Simulation summary

When rhombohedral S2 Sb2 Te1 (No. 160) is calculated with DFT-HSE06, the calculated least direct gap is 0.90 eV and the calculated band gap with spin-orbit coupling is 0.58 eV.
We ran DFT-r2SCAN on the (001) surface of D022-Mn3Ge (No. 139) and found that its surface energy is 1.51 J/m2.
We ran the study of a defect in HSE06 (with r2SCAN+rVV10's lattice and size correction) on Cr_{Cd} in tetragonal Cd4 S1 Se2 Te1 (No. 121) and found that its defect's donor level by HSE06, below the conduction-band bottom is 1.23 eV and its defect's deepest level by HSE06, from the nearer band edge is 0.34 eV.
We ran DFT-r2SCAN on monoclinic O11 Sb2 Zr4 (No. 15) and found that its volume is 15.1 Å³/atom.
We ran DFT-r2SCAN on orthorhombic B1 Hf1 (No. 63) and found that its density is 12.18 g/cm³, its cohesive energy is 7.05 eV/atom and its states at Fermi level is 0.393 per eV per atom. Experiment gives B1 Hf1 (phase not stated) a density of 12.8 g/cm³ (specific gravity).
We ran DFT-r2SCAN on the (010) surface of orthorhombic Ir1 Mg2 O4 (No. 20) (remark: may be polar) and found that its surface energy is 1.73 J/m2.
When the (11-20) surface of rhombohedral Hf1 Mg1 O3 (No. 148) is calculated with HSE06, as a correction to r2SCAN+rVV10, the ionisation energy by HSE06 is 8.61 eV and the electron affinity by HSE06 is 1.85 eV.
We ran RPBE on the (110) surface of Ni7Zn6Ge2 (Fd-3m) and found that its adsorption energy of whole H2O in RPBE is -0.17 eV.
When hexagonal Fe3 Ge2 Zr1 (No. 194) is calculated with DFT-r2SCAN, the net magnetic moment is 0.00 μB/atom.
We ran an estimate of Ce³⁺'s light (PBEsol ΔSCF and a learned potential's force constants) on tetragonal Al1 F1 O4 Sr3 (No. 140) (site: Sr2) and found that its estimated Stokes shift of Ce³⁺ is 0.17 eV and its estimated width of each of Ce³⁺'s two emission bands at 300 K is 167 meV.
When trigonal Ge7 O48 Sn1 Te8 Zn8 (No. 149) is calculated with r2SCANh, the volume is 10.8 Å³/atom.
When the (111) surface of tetragonal Cr1 Rh1 Ti2 (No. 123) is calculated with DFT-r2SCAN, the surface energy is 2.45 J/m2.
We ran DFT-PBEsol on the (111) surface of monoclinic Ca7 Ge1 O48 Ru16 (No. 8) (remark: may be polar) and found that its surface energy is 0.79 J/m2.
When Ti5C4N (R-3m) is calculated with DFT-r2SCAN, the shear modulus is 206 GPa and the Young's modulus is 492 GPa.
When MnHfF6 (Fm-3m) is calculated with r2SCAN+U, the volume is 17.4 Å³/atom.
We ran DFT-HSE06 on Rb2PbO3 (Cmc21) and found that its calculated least direct gap is 2.81 eV and its calculated band gap with spin-orbit coupling is 2.80 eV.